Simulation summary

With rVV10, we obtain for trigonal Ni3Au6Sn2Bi [P3m1] (remark: doubtful: it includes the strain energy of another functional's geometry) a formation energy of 0.1 eV per atom.
With r2SCAN, we obtain for delta′-Ti2N [I41/amd] (uniaxial strain ε = -1.2% along [001]) a density of states within about 0.2 eV of the Fermi level of 0.443 states/eV per atom, an energy relative to the unstrained cell of 1.719 meV/atom and a uniaxial stress, positive in tension of -3.336 GPa.
Calculations on tetragonal TaZnAl2 [I-4m2] with PBEsol yield a formation energy of -0.2 eV per atom.
Calculations on Pb5SnZnSe7 [R3m] with OFR2 (remark: doubtful: it includes the strain energy of another functional's geometry) yield a formation energy of -0.6 eV per atom.
With r2SCAN, we obtain for tetragonal V4Re3 [I4/mmm] a density of 13.15 g/cm³, a mean distance to the nearest neighbour of 2.600 Å, a lattice constant a of 3.015 Å, a lattice constant c of 21.18 Å and a mean distance from the Re site to its first shell of neighbours of 2.761 Å.
With rVV10, we obtain for monoclinic C16H8Br2N2O2 [P21/c] a calculated smallest direct gap of 0.903 eV. When C16H8Br2N2O2 (P21/c) is measured, the optical gap is 1.71 eV (film, 20 nm, UV-vis absorption).
With Stillinger-Weber (force field), we obtain for hexagonal ordered Hg0.5Cd0.5Te [P63mc] an elastic constant C44 of 15.42 GPa, a Poisson's ratio (Hill average) of 0.323, a longitudinal speed of sound in a polycrystal of 3.059 km/s, a transverse speed of sound in a polycrystal of 1.566 km/s and an elastic Debye temperature of 161.4 K.
With PET-OMat-S (machine-learned potential), we obtain for monoclinic Ta2Mo9 [C2/m] a volume of 16 Å³ per atom.